caesium manganese bromide (CsMnBr3) (P63/mmc, No. 194) by PBE0 -> spin moment of Mn 4.55 μB [observed: ordered moment = 3.3 μB (for Mn, neutron diffraction)]
zinc monoselenide (ZnSe), at the r2SCAN geometry by r2SCANh -> computed least direct gap 2.47 eV [observed: band gap = 2.67 eV (cubic, 300 K)]
gupeiite (triiron silicide) by RPBE -> volume 11.3 Å³ per atom [observed: volume = 11.34 Å³/atom (diffraction)]
SrSn2Se4 (Fdd2, No. 43) by DFT (r2SCAN) (remark: it relaxed far from the starting structure) -> computed band gap 1.57 eV
dineodymium tritelluride (Nd2Te3) (Pnma, No. 62) by SCAN -> volume 32.8 Å³ per atom [observed: volume = 31.72 Å³/atom (153 K, diffraction)]
Li2In2GeS6 (Cc, No. 9) by MS2 -> lattice constant a 12.251 Å, lattice constant b 7.138 Å, lattice constant c 12.189 Å, cell angle β 109.93 degrees [observed: a = 12.165, b = 7.084, c = 12.131 Å (single crystal, 296 K, single-crystal diffraction, on the paper's own axes)]
kagome Fe3Sn2 (R-3m, No. 166) by DFT (PBEsol) -> volume 15.4 Å³ per atom
KTP-type RTP by revPBE+D3 -> bulk modulus 81 GPa
cubic CoSe2 (Pa-3) by PBE+D3 -> longitudinal speed of sound 5.27 km/s, transverse speed of sound 3.15 km/s, Debye temperature 410 K [observed: Debye temperature = 345 K (calorimetric, low-temperature specific heat)]
rhombohedral antimony(III) iodide (R-3, No. 148) by r2SCAN+rVV10 -> cohesive energy 2.16 eV per atom [observed: cohesive energy = 1.73 eV per atom (heats of formation)]
wurtzite InN (P63mc) by LAK -> lattice constant a 3.589 Å, lattice constant c 5.787 Å [observed: a = 3.533, c = 5.692 Å]
BaFeF4 (Cmc21) by HSEsol -> computed least direct gap 3.80 eV